How well do first-principles methods describe GdCuS2 (P21/c)?

### Volume
| source | value | notes |
|---|---|---|
| expt. | 18.79 Å³/atom | diffraction |
| PBE | 19.16 Å³/atom | calculated |
| MACE-MPA-0 (machine-learned potential) | 19.2 Å³/atom | calculated |
| PBE+U | 19.23 Å³/atom | calculated |
| r2SCAN+rVV10 | 18.66 Å³/atom | calculated |
| r2SCAN+D3 | 18.55 Å³/atom | calculated |
| PBEsol | 18.15 Å³/atom | calculated |
| r2SCAN | 18.94 Å³/atom | calculated |
| HSE06 | 19.09 Å³/atom | calculated |